Simulation summary

When orthorhombic LiCrRhO4 [Imma] is calculated with PBE+U, the mean atomic volume is 10.9 Å³/atom. We ran DFT (LDA) on hexagonal Zr6NiTe2 [P-62m] and found that its average DOS within approximately ±0.2 eV of the Fermi level is 0.596 states/eV per atom. We ran PET-MAD-S 1.6 (machine-learned potential) on PbBiScTe4 [I-4m2] and found that its mean atomic volume is 34.9 Å³/atom. When trigonal Ga2AlN3 [P3m1] (at a pressure of 3 GPa) is calculated with HSE06@PBE, the computed VBM–CBM gap is 3.81 eV. As measured, Ga2AlN3 (alloy, P63mc) has a band gap of 4.09 eV (film, photoluminescence peak). We ran PET-OMat-S (machine-learned potential) on LaCoAl2 [Cmmm] (+2% biaxial strain in the (001) plane) and found that its mean atomic volume is 20.5 Å³/atom. When B2 ScAl [Pm-3m] is calculated with SevenNet-0 (machine-learned potential), the isotropic shear modulus μ (Hill approximation) is 13.76 GPa, the VRH Young's modulus is 39.20 GPa, the C11 is 89.53 GPa, the C12 is 85.83 GPa, the C44 is 37.44 GPa and the Poisson's ratio from the Hill-averaged bulk and shear moduli is 0.425. When chalcopyrite CuInSe2 [I-42d] (+2% biaxial strain in the (001) plane) is calculated with DFT-PBE, the mean atomic volume is 25.8 Å³/atom. Experiment gives unstrained CuInSe2 (I-42d) a volume of 24.30 Å³/atom (293 K, diffraction). We ran DFT-PBE on tetragonal Li3AuI4 [I4/mmm] and found that its compression modulus is 25 GPa. We ran DFT (r2SCAN) on MoIrGe2 [P21] (-2.4% biaxial strain in the (001) plane) and found that its unit cell dimension a is 4.814 angstrom, its lattice parameter b is 4.725 angstrom, its c lattice constant is 5.309 angstrom, its mass per unit volume is 11.92 g/cm3, its ⟨dNN⟩ is 2.467 angstrom and its distance from molybdenum to the closest atom in its first coordination shell is 2.499 angstrom. We ran DFT (r2SCAN) on monoclinic HfTiTa2Si8 [Pm] and found that its unit cell dimension a is 7.136 angstrom, its lattice parameter b is 3.584 angstrom, its c lattice constant is 7.263 angstrom, its mass per unit volume is 7.495 g/cm3, its ⟨dNN⟩ is 2.515 angstrom and its ∠(a, c) of the conventional cell is 104.2 °. When trigonal Li2Mn2Al2O7 [P-31c] is calculated with PBE+U, the unit cell dimension a is 4.984 angstrom and the c lattice constant is 16.43 angstrom. When a two-dimensional crystal of antimony(III) iodide (SbI3) (biaxial strain ε∥ = +1.6%) is calculated with DFT (r2SCAN), the ⟨dNN⟩ is 3.048 angstrom, the vertical distance between the top and bottom atoms is 3.519 angstrom, the distance from antimony to the closest atom in its first coordination shell is 3.048 angstrom and the distance from antimony to the furthest atom in its first coordination sphere is 3.048 angstrom. When A15 Mo3Ga [Pm-3n] (+2% biaxial strain in the (001) plane, other dimensions held) is calculated with DFT (LDA), the average DOS within approximately ±0.2 eV of the Fermi level is 0.500 states/eV per atom. When gold (Au) is calculated with DFT-PBE, the mean atomic volume is 17.9 Å³/atom. Experiment gives it a volume of 16.96 Å³/atom (diffraction). When orthorhombic W3MoS8 [Imm2] (+1.5% biaxial strain parallel to (010)) is calculated with PBE+D3(BJ), the unit cell dimension a is 3.200 angstrom, the lattice parameter b is 24.11 angstrom, the c lattice constant is 5.543 angstrom, the mass per unit volume is 7.020 g/cm3, the ⟨dNN⟩ is 2.414 angstrom and the distance from sulfur to the closest atom in its first coordination shell is 2.408 angstrom. We ran PBE+D3(BJ) on trigonal HfSSe [P3m1] and found that its enthalpy of formation is -1.51 eV/atom. When hexagonal Ta2NbN3 [P-6m2] is calculated with PET-MAD-S 1.6 (machine-learned potential), the mean atomic volume is 10.8 Å³/atom. We ran DFT-PBE on Li2NbSbO6 [R3] (on the lattice of Li2NbBiO6) and found that its computed smallest direct gap is 2.489 eV. We ran DFT-PBE on cubic V6RhCo6Ga16 [Fm-3m] and found that its enthalpy of formation is -0.20 eV/atom. We ran DFT-PBEsol on B2 WMo and found that its average DOS within approximately ±0.2 eV of the Fermi level is 0.517 states/eV per atom and its Fermi velocity averaged over the Fermi surface is 6.494 10⁵ m/s. We ran DFT (LDA) on orthorhombic ZrTa3Ge4 [Pmm2] (with the lattice vectors of ZrTa3Si4) and found that its average DOS within approximately ±0.2 eV of the Fermi level is 0.491 states/eV per atom. When trigonal SnSiO4 [P-3m1] is calculated with HSE06@PBE, the computed VBM–CBM gap is 3.51 eV. We ran PBE+D3(BJ) on InGaS2 [P-6m2] and found that its reciprocal of the direction-averaged inverse hole effective mass is 0.366 mₑ, its isotropic shear modulus μ (Hill approximation) is 17.71 GPa, its VRH Young's modulus is 44.77 GPa, its C11 is 87.40 GPa and its C12 is 26.77 GPa. When Sn2Ge2SSe3 [Pm] (+5.4% shear strain between [010] and [001]) is calculated with DFT (LDA), the reciprocal of the direction-averaged inverse hole effective mass is 0.356 mₑ, the strain energy is 3.515 meV per atom and the τ_shear is 0.898 GPa.